Computed values

Crystal, Symmetry, System, measured, Method, Remark, Result
LaSc₂RuO₆ (lanthanum scandium ruthenium oxide), R3, -, -, PET-OMat-S (machine-learned potential), -, volume 12.9 Å³/atom
SrTiNi₂Zn intermetallic, Amm2, +1% biaxial strain in the (001) plane, -, PET-OMat-S (machine-learned potential), -, volume 19.0 Å³/atom
Ge₂Si₅C₅, Cm, at 16 GPa, -, revPBE+D3(BJ), "doubtful: the cells may differ in a second way, such as a distortion that only some of them made, so their differences needn't come from the stated change", density of states within about 0.4 eV of the Fermi level 0.255 states/eV per atom
LaYAl₂O₆ (lanthanum yttrium aluminum oxide), Imm2, -, -, GW (G₀W₀@PBE), -, theoretical smallest direct gap 5.995 eV
spinel Co₂TiO₄, Fd-3m, at 10 GPa, "Co2TiO4 (alloy, Fd-3m) at ambient pressure: ordered moment 2.11 μB (for Co, 1.6 K, neutron powder diffraction)", GGA-PBEsol, -, density of states within about 0.4 eV of the Fermi level 0.667 states/eV per atom; spin polarisation near the Fermi level -86.71 %; largest spin moment on one atom 2.429 μB
ε-TiH2, I4/mmm, +0.5% biaxial strain in the (110) plane, "unstrained TiH2 (Fm-3m): band gap 0 eV (metallic, no gap)", revPBE, -, theoretical band gap 0.00 eV
MnRhGe (manganese rhodium germanide), P-62m, -, -, LDA, -, density of states within about 0.2 eV of the Fermi level 0.664 states/eV per atom; spin polarisation near the Fermi level -43.80 %; largest spin moment on one atom 3.342 μB
CdRh₂O₄ (cadmium rhodium oxide), Fd-3m, -, -, HSE, -, theoretical smallest direct gap 2.764 eV
SiO₂, Ima2, +1.5% biaxial strain in the (001) plane, -, GGA-PBEsol, -, "energy relative to the unstrained cell 2.665 meV/atom; mean in-plane stress, positive in tension 1.788 GPa"
ZnTe, P63mc, -, ZnTe (F-43m): formation enthalpy -28.1 kcal/mol (298 K), RPBE, -, energy of formation -0.50 eV/atom
Na₂InClBr₂, P3m1, -, -, PET-MAD-S 1.6 (machine-learned potential), -, volume 28.0 Å³/atom
CsRbSnF6, P3m1, -, -, GLLB-SC, -, hole mass (harmonic mean over directions) 1.544 m_e
RbBr, Pm-3m, +1% biaxial strain in the (001) plane, "unstrained RbBr (Fm-3m): electronic permittivity 2.34 (square of refractive index), refractive index 1.553 (powder, at 589 nm, grain immersion in white light)", LDA, -, mean electronic relative permittivity 3.143; long-wavelength refractive index (mean over directions) 1.773; birefringence (extraordinary less ordinary index) -0.003
Ta, Fm-3m, -, -, SevenNet-0 (machine-learned potential), doubtful: the cell is unstable against strain in DFT, elastic constant C11 190.2 GPa; elastic constant C12 190.8 GPa; elastic constant C44 3.73 GPa
Au4InBi, R3, -3% biaxial strain in the (0001) plane, -, PET-OMat-S+D3(BJ) (machine-learned potential), -, "energy relative to the unstrained cell 15.61 meV/atom; mean in-plane stress, positive in tension -4.259 GPa"
Ga₂AlN₃ (gallium aluminum nitride), Imm2, "+2% uniaxial strain along [010], other dimensions held", -, GGA-PBEsol, without LO-TO splitting, top optical phonon 672 cm-1
TiAs (titanium arsenide), Fm-3m, -, -, GGA-PBE, -, volume 17.5 Å³/atom
CoFe, P-6m2, +1% uniaxial strain along [0001], -, GGA-PBE, doubtful, mean transverse strain -0.219 %
ZrMoSi₂ (zirconium molybdenum silicide), R-3m, -, -, LDA, -, energy of formation -0.30 eV/atom
Pb₂ZnH₆ (lead zinc hydride), I4/mmm, -, -, GGA-PBE, -, density of states at the Fermi level 0.144 states/eV per atom
AuCuSi₄Sn₄, C2, -, -, GGA-PBE, -, density of states within about 0.2 eV of the Fermi level 0.315 states/eV per atom
Sr₂ZrPbO₆ (strontium zirconium lead oxide), P4/mmm, -, -, GGA-PBE, -, volume 15.3 Å³/atom
Ge3Si, P-4m2, -, -, GFN1-xTB (tight binding), -, shear modulus (Hill average) 36.12 GPa; Young's modulus (Hill average) 92.94 GPa; elastic constant C11 125.3 GPa; elastic constant C12 38.51 GPa; elastic constant C13 54.43 GPa; elastic constant C33 108.1 GPa
SnSSe, -, 2D sheet, -, GGA-PBE, -, hole mass (harmonic mean over directions) 0.363 m_e